Calculated properties

IrCoCuAl$_{3}$ [No. 99] was studied in LAK, where its electronic density of states near the Fermi level (within about 0.4 eV) equals 0.209 states/eV per atom, its degree of spin polarisation around E$_{F}$ equals -7.50 % and its largest on-site spin moment equals 0.903 Bohr magnetons.

Within PBEsol, CaWO4 [P2/c] (-0.8% biaxial strain in the (100) plane) is found to have a calculated energy gap of 3.44 eV.

CdHfSb [No. 129] (lattice parameters set to ZnHfSb values) was studied in PBEsol (remark: without LO-TO splitting), where its maximum zone-center phonon frequency (no LO-TO splitting) equals 209 cm-1.

Within r2SCAN, AuSnSb [No. 156] is found to have a V/N of 24.9 Å3/atom.

Within AM05, Na$_{3}$WO$_{3}$F$_{3}$ [No. 146] is found to have a formation energy per atom of -2.53 eV/atom.

HfO2 [P42/nmc] (+1.8% shear strain between [001] and [110]) was studied in TPSS, where its E$_{strained}$ − E$_{unstrained}$ equals 0.391 meV/atom and its σ$_{shear}$ equals 0.621 GPa.

Ba$_{2}$Al$_{2}$Se$_{5}$ [No. 164] was studied in LDA, where its electron effective mass m* equals 0.47 mₑ.

TiTa$_{2}$Ru [No. 216] (under an applied pressure of 9 GPa) was studied in AM05, where its min. optical phonon freq. at Γ (imag. as negative) equals 180.2 cm-1.

LaGaSe$_{2}$ [No. 4] was studied in optB88-vdW, where its hole effective mass (harmonic mean over directions) equals 0.498 mₑ.

Within BEEF-vdW, MoSi2-type Zr$_{2}$Pd [No. 139] is found to have a min. optical phonon freq. at Γ (imag. as negative) of 118.4 cm-1.

Experimentally, RuSi (P213) has a band gap of 0.31 eV (activated resistivity). B20 ruthenium monosilicide was studied in HSE06, where its calculated minimum direct band gap equals 0.944 eV.

Within HSE06+BSE, AlB$_{5}$N$_{6}$ [No. 156] is found to have a ground-state direct-exciton binding energy of 0.808 eV, a lowest optically allowed excitonic transition energy of 5.484 eV and an index of refraction at 589 nm (excitons included) of 2.207.

Within HSE06, MgTiRu$_{2}$ [No. 123] (remark: doubtful: it includes the strain energy of another functional's geometry) is found to have a formation energy per atom of -0.46 eV/atom.

KNaCaSn [No. 216] was studied in PBEsol, where its min. optical phonon freq. at Γ (imag. as negative) equals 95.03 cm-1.

TlHSe [No. 107] was studied in vdW-DF2 (remark: without LO-TO splitting), where its maximum zone-center phonon frequency (no LO-TO splitting) equals 2164 cm-1.

Within PBEsol, BaNa$_{2}$Y [No. 123] (remark: doubtful) is found to have a mean Fermi velocity ⟨v$_{F}$⟩ of 2.296 10⁵ m/s.

ordered Sr$_{0.5}$Ca$_{0.5}$Rh$_{2}$Sn$_{2}$ [No. 65] was studied in HSE06 (remark: without LO-TO splitting), where its maximum zone-center phonon frequency (no LO-TO splitting) equals 233 cm-1.

YAuInAl$_{4}$ [No. 123] (lattice parameters set to YRhInAl$_{4}$ values) was studied in HSE06, where its calculated energy gap equals 0.00 eV.

Within HSE06, In$_{4}$BiSb$_{3}$ [No. 107] (under an applied pressure of 2 GPa) is found to have a calculated energy gap of 0.00 eV.

Hf$_{2}$PtNiGe$_{2}$ [No. 160] was studied in PBEsol, where its Debye temperature derived from elastic moduli equals 318.1 K.

SnNb$_{2}$GaSb$_{2}$ [No. 115] was studied in PET-OMat-S (machine-learned potential), where its formation energy per atom equals -0.23 eV/atom.

Within PBEsol, Y$_{3}$Sc$_{2}$GaN$_{6}$ [No. 65] (remark: doubtful: the gap is so narrow that the bands may be inverted) is found to have a hole effective mass (harmonic mean over directions) of 0.261 mₑ.

When LuIr2 (Fd-3m) is measured, the volume is 17.18 Å³/atom (diffraction). LuIr$_{2}$ [No. 227] was studied in SevenNet-l3i5 (machine-learned potential), where its V/N equals 17.7 Å3/atom.

Within PBEsol, cubic perovskite barium lithium fluoride is found to have an electron effective mass m* of 0.57 mₑ.

Within MACE-MPA-0 (machine-learned potential), SrCaLa2Pt [P4/mmm] is found to have a polycrystalline shear modulus in the Voigt-Reuss-Hill approximation of 12.96 GPa, a Young's modulus (Voigt–Reuss–Hill average) of 34.30 GPa, an elastic stiffness coefficient c$_{11}$ of 64.32 GPa, an elastic stiffness coefficient c$_{12}$ of 32.65 GPa, an elastic stiffness coefficient c$_{13}$ of 19.40 GPa and an elastic stiffness coefficient c$_{33}$ of 37.28 GPa.

Within r2SCAN, In$_{2}$SnS [No. 122] is found to have a lattice parameter along the a axis of 6.233 angstrom, a lattice parameter c of 12.79 angstrom, a calculated density of 5.085 g/cc, an avg. NN distance r$_{NN}$ of 2.694 angstrom and an average bond length from Sn to its 4 closest atoms of 2.783 angstrom.

As measured, SrTiO3 (Pm-3m) has a formation enthalpy of -400.9 kcal/mol (298 K). Within r2SCAN, antiferrodistortive strontium titanium trioxide is found to have a formation energy per atom of -3.46 eV/atom.

Within PBEsol, CoPt$_{8}$ [No. 139] is found to have an elastic stiffness coefficient c$_{33}$ of 369.9 GPa, an elastic stiffness coefficient c$_{44}$ of 119.7 GPa, a Poisson's ratio ν$_{H}$ in the Hill approximation of 0.346, a polycrystalline longitudinal elastic wave velocity v$_{l}$ of 4.462 km s⁻¹, a speed of sound (shear waves, polycrystal) of 2.162 km s⁻¹ and a Debye temperature derived from elastic moduli of 295.8 K.

Within r2SCAN+D3(BJ), AgZnPO$_{4}$ (silver zinc phosphate) [No. 82] ((001) in-plane biaxial strain of +0.8%) is found to have a static ε$_{r}$ of 6.7.

Within HSE06, Mg$_{6}$TiO$_{8}$ [No. 225] (+1.5% strain along the [001] axis, no transverse cell relaxation) is found to have a min. optical phonon freq. at Γ (imag. as negative) of 182.0 cm-1.

Within HSE06, Cs$_{2}$CaBr$_{2}$I$_{2}$ [No. 139] is found to have a calculated energy gap of 5.16 eV.

Within PBEsol, Y$_{2}$ZrN$_{3}$ [No. 139] is found to have an electronic density of states near the Fermi level (within about 0.2 eV) of 0.184 states/eV per atom, a polycrystalline shear modulus in the Voigt-Reuss-Hill approximation of 145.4 GPa, a Young's modulus (Voigt–Reuss–Hill average) of 350.3 GPa, an elastic stiffness coefficient c$_{11}$ of 381.6 GPa, an elastic stiffness coefficient c$_{12}$ of 124.3 GPa and an elastic stiffness coefficient c$_{13}$ of 86.04 GPa.